Simulation summary

- V2S5 in P21/m, #11, (001) biaxial strain, ε = +1%: TPSSh theoretical band gap 0.38 eV
- Al3InP2As2 in Cmm2, #35: PBE0 theoretical band gap 2.63 eV
- PtLa2Si2Ge in Pmm2, #25: rVV10 theoretical band gap 0.00 eV
- wurtzite GaSb in P63mc: mTASK theoretical band gap 0.66 eV; vs expt.: GaSb (P63mc): band gap 0.84 eV (nanostructure, monochromated valence EELS onset)
- BiLiF4 in I41/amd, #141: HSE06 theoretical band gap 6.10 eV
- InAl3Se4 in P63mc, at 4.5 GPa: optB88-vdW theoretical band gap 0.84 eV
- In5AgLa in P4/mmm, #123: HSE06 theoretical band gap 0.00 eV
- RhZr in Pnma, #62: HSE06 theoretical band gap 0.00 eV; vs expt.: RhZr (phase not stated): band gap 0 eV (a metal, no gap)
- Au4Mg3In5 in P-43m: HISS theoretical band gap 0.00 eV
- alpha-SrSiO3 in C2/c, #15, (100) biaxial strain, ε = +1.6%: r2SCAN theoretical band gap 5.23 eV
- CdThNAs in R-3m, #166, +0.75% uniaxial strain parallel to [11-20]: TASK theoretical band gap 1.33 eV
- Al2CuAg in I-4m2, #119: HSEsol theoretical band gap 0.00 eV
- AlGaCu2Te4 in I-4, #82: HSE06 theoretical band gap 1.54 eV; vs expt.: AlGaCu2Te4 (alloy, I-42d): band gap 1.65 eV (film, optical absorption)
- Al3Sc2La in P4/mmm, #123: r2SCAN+SOC theoretical band gap 0.00 eV
- ordered Al0.5In0.5O in I4mm, #107, under uniaxial strain of +2% in the [110] direction, other dimensions fixed: DD-r2SCANH theoretical band gap 4.12 eV
- TiGe in P4/mmm, #123: HSE06 theoretical band gap 0.00 eV
- Al2CTe in I-42d, #122: DD-r2SCANH theoretical band gap 1.56 eV
- Rh3Sc2Y in P4/mmm, #123: HSE06 theoretical band gap 0.00 eV
- AlCo3W2 in Cmmm, #65: rVV10 theoretical band gap 0.00 eV
- AlAg2BaS4 in I222, #23: HSE06 theoretical band gap 0.00 eV
- ZnBa2H6 in P-3m1, #164, (0001) biaxial strain, ε = +2.4%: HSE06 theoretical band gap 2.37 eV
- KSrI3 in Cmcm: sX-LDA theoretical band gap 4.20 eV
- Co3Ni in Pm-3m, at 1.5 GPa: HISS theoretical band gap 0.00 eV
- Sn2PtS3Te3 in P3m1: HSE12s theoretical band gap 0.00 eV
- chalcopyrite InAgS2: B1WC theoretical band gap 1.30 eV; vs expt.: band gap 1.87 eV (chalcopyrite, 300 K)
- Na2N3Br in P4/mbm: LDA theoretical band gap 2.88 eV
- Rh4ZrMg2Ge in P4/mmm, #123: HSE06 theoretical band gap 0.00 eV
- Li3PS4 in P-43m, #215: LDA theoretical band gap 2.83 eV
- ZrCaSb2 in R3m, #160: HSE12 theoretical band gap 0.00 eV
- Be5CdS4Te2 in P3m1, #156: r2SCANh theoretical band gap 2.15 eV
- GaBNP in Pmc21, #26, -2.4% uniaxial strain parallel to [100]: HSE06 theoretical band gap 1.25 eV
- LaCN2F in Cmcm, #63: HSE06 theoretical band gap 3.95 eV